Calculated properties

BeSi2As2 in I-4m2 by r2SCAN meta-GGA → average volume per atom 19 Å^3/atom
MgZr2TiN4 in P4_2/mmc, interstitial H (H_i) by r2SCAN meta-GGA → interstitial hydrogen binding energy -1.53 eV, partial atomic volume of a single added H atom 4.5 Å^3, Δμ_tot of the cell upon incorporation of a single H atom 0.00 Bohr magnetons
YSc2In3Se6 in P6_3/mcm by r2SCAN+rVV10 → mass per unit volume 5.33 g cm⁻³, formation energy with respect to competing phases 37 meV per atom, cohesive energy of the solid 4.48 eV/atom
Ba7Ir2O14 in P1 by r2SCAN meta-GGA → mass per unit volume 6.04 g cm⁻³, cohesive energy of the solid 5.08 eV/atom
SnGe4O(AsO4)6 in R-3 by r2SCAN+rVV10 → bulk modulus K 56 GPa
Y2Cu8InSn in P-4m2 by r2SCAN meta-GGA → ΔHf -0.3 eV/atom
HgCd3In5Ga3S16 in R3m by r2SCAN meta-GGA → mass per unit volume 4.91 g cm⁻³, formation energy with respect to competing phases 60 meV per atom, cohesive energy of the solid 3.28 eV/atom
Ni3Al4O9 in P-1 by HSE06 hybrid DFT → calculated smallest direct gap 4.53 eV
ScZr2C3 in C2/m by r2SCAN meta-GGA → magnetic moment 0.0 μB per atom
La6XeO12 in R-3 by HSE06 hybrid DFT → calculated energy band gap 2.4 eV
K2Ba10Si4O18(O2) in P4/m by r2SCAN meta-GGA → average volume per atom 17 Å^3/atom
TlSr2MoReTcO12 in C2/c by r2SCAN meta-GGA → elongation of the equilibrium crystal shape 1.04, degree of flatness of the equilibrium particle shape 3.62, Wulff area ratio A_{hkl}/A_total for the dominant form 63 %, surface energy weighted by Wulff facet area fractions 0.25 J/m², formation energy of a 5 nm nanoparticle -2.182 eV/atom, sphericity Ψ of the equilibrium particle shape 0.70
Cs2SrTaO3F3 in R3m by r2SCAN meta-GGA → magnetic moment 0.0 μB per atom
Gd3O(CO3)3(OH) in R32 by an estimate of Ce³⁺'s light (PBEsol ΔSCF and a learned potential's force constants, scaled to measurement) (remark: in a strongly distorted host) → estimated Ce³⁺ 5d→4f emission energy 3.19 eV
CaIn2Te4 in R-3m by r2SCAN+rVV10 → magnetic moment 0.0 μB per atom
Sc2HfWReOs3 in R3m, (11-20)-oriented surface by r2SCAN meta-GGA → specific surface energy 2.8 J/m²
NaSiB3 in R-3m by DD-r2SCANH → calculated energy band gap 3.6 eV
Tl4TiSiO10 in P2_1/m by HSEsol → calculated smallest direct gap 1.69 eV, calculated fundamental gap including spin–orbit effects 1.70 eV, mass per unit volume 9.27 g cm⁻³, formation energy with respect to competing phases 57 meV per atom
calcium ferrite-type CaAl2O4 by DD-r2SCANH → calculated energy band gap 8.4 eV
Ta7SnO in I-4m2, (112) surface by r2SCAN meta-GGA → WF 4.1 eV
WP4O12 in I-4 by HSE06 hybrid DFT → calculated smallest direct gap 2.25 eV, calculated fundamental gap including spin–orbit effects 2.01 eV
AlTi4N3 in P63/mmc, (10-10) surface by DFT (PBEsol) → WF 3.6 eV
HgCdSi2As4 in Pc by r2SCAN meta-GGA → ΔHf -0.1 eV/atom
Sc5AsS6 in P-1, (2-21)-oriented surface by r2SCAN meta-GGA → ionization potential (IP) 5.2 eV
Cu3AuO4 in P-6m2, (10-10)-oriented surface, slab: large by r2SCAN meta-GGA → E_ads(F) from r2SCAN 0.56 eV
Ba2ZnO2Te in P4/mmm by HSEsol → magnetic moment 0.0 μB per atom
MgBe2SeS2 in Imm2 by r2SCAN+rVV10 → mass per unit volume 2.91 g cm⁻³, formation energy with respect to competing phases 100 meV per atom, cohesive energy of the solid 4.29 eV/atom
SrIrIn4 in Pmma by r2SCAN meta-GGA → modulus of rigidity 39 GPa, Young modulus 98 GPa
ZnAl2SiO6 in R3 by r2SCAN+U → ΔHf -2.9 eV/atom
ZrRh2SnSb2 in P-4m2, (001) surface by RPBE (remark: on (001), next to Rh) → RPBE energy barrier for dissociative chemisorption of H2(g) 0.23 eV, DFT-RPBE transition state energy for dissociative chemisorption of H2 0.23 eV, dissociative chemisorption energy of H2 with fragments on neighbouring sites at the RPBE level 0.21 eV
Pd3Zn23 in R3m by r2SCAN meta-GGA → average volume per atom 14 Å^3/atom
CaScGaO4 in Pnma by r2SCAN meta-GGA → magnetic moment 0.0 μB per atom